Calculated properties

formula, space group, case, experiment, theory, remark, highest phonon wavenumber at q = 0 (without LO–TO splitting) [cm-1]
MgAl3, Cmmm, -, -, PBEsol, without LO-TO splitting, 326
ordered InSe0.75S0.25, P3m1, -, -, PBEsol+D3(BJ), without LO-TO splitting, 275
BAs, -, nanosheet, -, PBEsol, without LO-TO splitting, 831
GeSi3, P-4m2, -, "Si0.75Ge0.25 (diamond-type random alloy, Fd-3m): highest zone-centre phonon = 502 cm⁻¹ (film, 300 K, Raman scattering)", LDA, without LO-TO splitting, 490
InN, -, under biaxial strain of -1.5% in the (0001) plane, "InN (F-43m): highest zone-centre phonon = 457 cm⁻¹ (film, Raman scattering)", PBEsol, without LO-TO splitting, 578
Pb2CdSe3, Immm, -, -, PET-OMat-S (machine-learned potential), without LO-TO splitting, 139
NbMo, Cmmm, -, -, PBEsol, without LO-TO splitting, 253
zinc-blende GaP, F-43m, "-3% biaxial strain in the (001) plane, other dimensions held", "unstrained GaP (zinc blende, F-43m): highest zone-centre phonon = 367.3 cm⁻¹ (300 K, Raman scattering)", PBE, without LO-TO splitting, 372
Ca8Sb4OH2, I4/mmm, -, -, MACE-MPA-0 (machine-learned potential), without LO-TO splitting, 1042
In3PAsSb, P3m1, -, -, SevenNet-l3i5 (machine-learned potential), without LO-TO splitting, 299
Sc2GaAlS6, Cm, -, -, SevenNet-l3i5+D3(BJ) (machine-learned potential), without LO-TO splitting, 405
TaW2N3, P-6m2, -, -, PET-OMAD-S (machine-learned potential), without LO-TO splitting, 502
tetragonal Bi2Pd, -, under biaxial strain of -2.4% in the (001) plane, -, LDA, without LO-TO splitting, 119
NaBiPb2O6, P4mm, -, -, SevenNet-0 (machine-learned potential), without LO-TO splitting, 606
ZrSiC2, P3m1, -, -, PET-MAD-S 1.6 (machine-learned potential), without LO-TO splitting, 891
NaAlSSe, R3m, on the lattice of AgAlSSe, -, LDA, without LO-TO splitting, 601
Ga2Se3, R-3m, -, -, PBE+D3(BJ), without LO-TO splitting, 237
SMoO6, P4/mmm, -, -, MACE-MPA-0 (machine-learned potential), without LO-TO splitting, 807
ScN, P63mc, in the InN lattice, "ScN (Fm-3m): highest zone-centre phonon = 340.7 cm⁻¹ (film, spectroscopic ellipsometry)", LDA, without LO-TO splitting, 535
Hg2Zn3S4Se, R3m, -, -, PET-OMAD-S (machine-learned potential), without LO-TO splitting, 329
ZnIn2S4, -, "nanosheet, in-plane strain: +2.4%, biaxial", -, r2SCAN, without LO-TO splitting, 369
WMo6C7, Cm, -, -, PET-OMat-S (machine-learned potential), without LO-TO splitting, 651
BaSrTiSnO6, Pmmm, -, -, PBE, without LO-TO splitting, 728
ordered Mg0.5Zn0.5Se, R3m, -, -, PBEsol, without LO-TO splitting, 294